Formula & Symmetry & Case & observed & Theory & Result \\
\hline
K4ZnP2 & C2221 & +3% biaxial strain in the (001) plane & - & DFT (LDA) & mean electron mass 0.24 electron masses \\
TiTa2IrCo8 & Cm & +2% biaxial strain in the (001) plane & - & DFT (PBE) & lattice constant a 9.121 Å; lattice constant b 5.301 Å; lattice constant c 6.247 Å; density 11.80 g/cm³; mean distance to the nearest neighbour 2.548 Å; shortest distance from Ta to its first shell of neighbours 2.553 Å \\
orthorhombic LaScO3 & Pnma & -1.2% biaxial strain in the (001) plane & LaScO3 (Pnma): a = 5.791, b = 8.095, c = 5.68 Å (diffraction, on the paper's own axes); unstrained LaScO3 (perovskite, Pnma): density 5.786 g/cm³ (from unit-cell volume) & DFT (PBE) & lattice constant a 5.768 Å; lattice constant b 8.048 Å; lattice constant c 5.754 Å; density 5.766 g/cm³; mean distance to the nearest neighbour 2.162 Å; shortest distance from La to its first shell of neighbours 2.390 Å \\
CrNi$_3$ & #166 & - & - & DFT (PBEsol) & net moment 0.25 μB per atom \\